DFT results

- indium gallium aluminum phosphide InGa$_2$Al$_3$P$_6$ in R3: PET-MAD-S 1.6+D3(BJ) (machine-learned potential) volume 20.9 Å³ per atom
- sodium thallium niobium oxide Na$_2$TlNbO$_4$ in I$\bar{4}$2m: r2SCAN volume 16.4 Å³ per atom
- Zr$_3$Fe$_2$Cu intermetallic in Cmmm, under biaxial strain of +2% in the (001) plane: r2SCAN volume 16.6 Å³ per atom
- magnesium zirconium rhodium germanide Mg$_2$ZrRh$_4$Ge in P4/mmm: SOGGA volume 14.7 Å³ per atom
- Sc4PSeS2 in P2/m, +2% biaxial strain in the (100) plane: PBEsol volume 18.4 Å³ per atom
- beta-brass (ZnCu) in Pm$\bar{3}$m, under biaxial strain of +0.75% in the (111) plane: LDA volume 11.8 Å³ per atom; vs experiment: unstrained ZnCu (Pm-3m): volume 12.77 Å³/atom (diffraction)
- SrPdCu4 in P-6m2: r2SCAN volume 16.3 Å³ per atom
- Ru$_8$Co intermetallic in I4/mmm: GAM volume 14.1 Å³ per atom
- LaGaAsBi in C2221: r2SCAN volume 26.7 Å³ per atom
- orthorhombic ZnCu$_2$GeS$_4$: PBEsol volume 18.3 Å³ per atom
- Ni3Fe in I4/mmm: r2SCAN volume 10.8 Å³ per atom; vs experiment: Ni3Fe (Pm-3m): volume 11.14 Å³/atom (diffraction)
- strontium niobium oxide Sr$_2$Nb$_2$O$_7$ in C2/m: r2SCAN volume 17.9 Å³ per atom; vs experiment: Sr2Nb2O7 (Cmc21): volume 13.58 Å³/atom (diffraction)